Q: What does rev-vdW-DF2 give for hexagonal W3HfSe6Te2 (P-6m2, hexagonal)?
A: The volume is 22.7 Å³/atom.

Q: What does WC give for CdMgSSe (P3m1)?
A: The volume is 25.3 Å³/atom.

Task: estimate the PET-OMat-S (machine-learned potential) result for AlMoRhCo (Pmmm) (at 7.5 GPa).
Answer: volume 13.1 Å³/atom

Q: What does MACE-MPA-0 (machine-learned potential) give for rhombohedral Hg2TeS (R-3m, rhombohedral)?
A: The volume is 25.8 Å³/atom.

Q: What does PET-OMat-S (machine-learned potential) give for orthorhombic Nb7MoN8 (Pmm2, orthorhombic) (+0.8% equibiaxial strain in (010))?
A: The volume is 10.9 Å³/atom.

Q: What does SevenNet-l3i5+D3(BJ) (machine-learned potential) give for NaCl-type barium sulfide?
A: The volume is 32.6 Å³/atom.
Experiment gives BaS (Fm-3m) a volume of 32.58 Å³/atom (diffraction).

Q: What does DFT (PBE) give for antiperovskite Sc3InN (Pm-3m)?
A: The volume is 17.9 Å³/atom.
Experiment gives it a volume of 17.60 Å³/atom (diffraction).

Task: estimate the PBE+U result for SrCaV4O8 (Imm2).
Answer: volume 14.8 Å³/atom

Q: What does PET-OMat-S (machine-learned potential) give for triclinic sodium manganese dioxide (NaMnO2) (P-1, triclinic) (under uniaxial strain of +1% in the [001] direction)?
A: The volume is 11.4 Å³/atom.
When unstrained NaMnO2 (C2/m) is measured, the volume is 10.70 Å³/atom (diffraction).

Task: estimate the DFT (PBE) result for Tl6GaSb (P-6m2).
Answer: volume 30.5 Å³/atom

Task: estimate the DFT (PBEsol) result for orthorhombic Pb3HfNb2O9 (Cmmm, orthorhombic) (+0.5% equibiaxial strain in (001)).
Answer: volume 13.5 Å³/atom

Q: What does vdW-DF-C09 give for cubic magnesium stannide?
A: The volume is 25.8 Å³/atom.
Experiment gives it a volume of 25.80 Å³/atom (diffraction).